Task: estimate the SevenNet-0+D3(BJ) (machine-learned potential) result for rutile O2Ti (#136).
Answer: mean atomic volume 10.5 Å3/atom
Experimentally, it has a volume of 10.39 Å³/atom (diffraction).

Task: estimate the EAM (force field) result for awaruite (FeNi3).
Answer: mean atomic volume 11.1 Å3/atom
In experiments on it, the volume is 11.14 Å³/atom (diffraction).

Q: What does PBE+D3(BJ) give for MgIn2Se4 (R-3m)?
A: The mean atomic volume is 27.0 Å3/atom.

Task: estimate the r2SCAN result for GaIn2P3 (#44).
Answer: mean atomic volume 23.8 Å3/atom

Q: What does SevenNet-l3i5 (machine-learned potential) give for Co2InNTi (#123)?
A: The mean atomic volume is 12.3 Å3/atom.

Task: estimate the PBE result for In (#139).
Answer: mean atomic volume 27.1 Å3/atom
As measured, In (I4/mmm) has a volume of 26.02 Å³/atom (diffraction).

Task: estimate the PBE result for PdSi (#129).
Answer: mean atomic volume 14.5 Å3/atom
When PdSi (Pnma) is measured, the volume is 14.51 Å³/atom (diffraction).

Q: What does PBEsol give for AlAs4In4Sb (#82)?
A: The mean atomic volume is 28.1 Å3/atom.

Task: estimate the PBE+D3(BJ) result for Al2InGaAs2Sb2 (Pmm2).
Answer: mean atomic volume 27.6 Å3/atom

Task: estimate the r2SCAN result for O6Pb2TiZr (#107).
Answer: mean atomic volume 13.5 Å3/atom

Q: What does PBE+D3(BJ) give for CdH4MgO4 (#12)?
A: The mean atomic volume is 9.0 Å3/atom.

Task: estimate the rev-vdW-DF2 result for YCl (R-3m).
Answer: mean atomic volume 27.4 Å3/atom

Task: estimate the PBE result for HfN3Zr2 (#139).
Answer: mean atomic volume 12.0 Å3/atom

Q: What does PET-OMat-S (machine-learned potential) give for LiSbSn (#36)?
A: The mean atomic volume is 26.2 Å3/atom.

Task: estimate the PBE result for NbO3Rb (#99).
Answer: mean atomic volume 16.9 Å3/atom
In experiments on NbO3Rb (P-1), the volume is 17.27 Å³/atom (diffraction).

Task: estimate the PET-OMat-S (machine-learned potential) result for HfNb2O8W (#47).
Answer: mean atomic volume 12.5 Å3/atom